Computed values

Q: What does r2SCAN+D3(BJ) give for trigonal ZrSeS (P3m1, no. 156)?
A: The computed smallest direct gap is 1.531 eV.

Experiment gives BP (F-43m) a smallest direct gap of 4.25 eV (film, photo- and electroreflectance).
Q: What does HSE06@PBE give for zinc-blende BP (F-43m)?
A: The computed smallest direct gap is 4.321 eV.

Task: estimate the HSE06@PBE result for Sn5GeSi4 (Imm2) (-3% biaxial strain in the (001) plane, other dimensions held).
Answer: computed smallest direct gap 1.318 eV

Task: estimate the HSE03 result for YScGaN3 (Imm2).
Answer: computed smallest direct gap 2.554 eV

As measured, MgGeN2 (Pna21) has a band gap of 4.28 eV (film, optical transmittance).
Task: estimate the HSE06 result for rhombohedral MgGeN$_2$ (R3m, no. 160) (+2% (0001) biaxial strain).
Answer: computed smallest direct gap 0.998 eV

Q: What does HSE06@PBE give for cubic Na$_3$As (Fm$\bar{3}$m, no. 225) (-0.5% [110] uniaxial strain)?
A: The computed smallest direct gap is 0.854 eV.

Task: estimate the r2SCAN result for monoclinic Cu$_2$InGaO$_4$ (C2/m, no. 12) (uniaxially strained by +2% along [001], zero transverse strain).
Answer: computed smallest direct gap 0.966 eV

Measurements on unstrained SrTaNO2 (I4/mcm) find a band gap of 2.1 eV.
Task: estimate the PBEsol result for perovskite SrTaNO2 (I4/mcm) (-2.4% biaxial strain in the (001) plane).
Answer: computed smallest direct gap 1.092 eV

Q: What does LDA give for hexagonal Al$_3$P$_3$N$_8$ (P$\bar{6}$, no. 174) (15 GPa) (remark: doubtful)?
A: The computed smallest direct gap is 0.634 eV.

Q: What does HSE06+D3(BJ) give for tetragonal LaBiAl$_2$O$_6$ (I$\bar{4}$2m, no. 121) (1.5 GPa)?
A: The computed smallest direct gap is 3.923 eV.

Q: What does HSE06@PBE give for monoclinic GeSiN$_2$O (Cm, no. 8)?
A: The computed smallest direct gap is 4.927 eV.

Task: estimate the PBEsol result for Ca2ScNbO6 (P4/mmm) (on the lattice of Sr2ScNbO6).
Answer: computed smallest direct gap 1.460 eV

Q: What does SCAN give for orthorhombic VSbO$_5$ (Amm2, no. 38) (under +4.5% shear between [001] and [010])?
A: The computed smallest direct gap is 1.629 eV.

Q: What does WC give for trigonal BeCd$_2$S$_2$Se (P3m1, no. 156)?
A: The computed smallest direct gap is 0.774 eV.

When BaSrTi2O6 (alloy, Pm-3m) is measured, the smallest direct gap is 3.96 eV (film, optical transmittance).
Task: estimate the LDA result for cubic BaSrTi$_2$O$_6$ (Fm$\bar{3}$m, no. 225).
Answer: computed smallest direct gap 1.704 eV

Task: estimate the BLYP result for NaAgClI (P4/mmm).
Answer: computed smallest direct gap 2.844 eV

Task: estimate the HSE06@PBE result for tetragonal Hf$_5$SiN$_8$ (I$\bar{4}$, no. 82).
Answer: computed smallest direct gap 2.739 eV

Q: What does PBE give for trigonal Al$_3$PAsSb (P3m1, no. 156) (using the Ga$_3$PAsSb cell parameters)?
A: The computed smallest direct gap is 0.541 eV.

Task: estimate the PBEsol result for cubic Ba$_2$TiSnO$_6$ (Fm$\bar{3}$m, no. 225) (3 GPa).
Answer: computed smallest direct gap 3.196 eV

Task: estimate the LDA result for trigonal CdMg$_3$S$_3$Te (P3m1, no. 156) (+1% (0001) biaxial strain).
Answer: computed smallest direct gap 0.775 eV

Task: estimate the HSE06 result for monoclinic ordered Ge$_{0.25}$Si$_{0.75}$O$_2$ (C2/m, no. 12) (uniaxially strained by +2% along [001], zero transverse strain).
Answer: computed smallest direct gap 5.588 eV

In the lab, YTaO4 (C2/c) shows an optical gap of 5.0 eV (single crystal, absorption edge from Tauc plots of polarized transmittance).
Task: estimate the GW (G₀W₀@PBE) result for YTaO4 (P-4m2).
Answer: computed smallest direct gap 4.232 eV

Task: estimate the GFN1-xTB (tight binding) result for W2S3Se (Cm) (-0.5% uniaxial strain along [010]).
Answer: computed smallest direct gap 1.955 eV

In the lab, unstrained ZnSnO3 (R-3) shows an optical gap of 3.7 eV (at an unstated temperature, by optical absorption).
Task: estimate the HSE06@PBE result for rhombohedral ZnSnO$_3$ (R$\bar{3}$, no. 148) (using the ZnGeO$_3$ cell parameters).
Answer: computed smallest direct gap 4.217 eV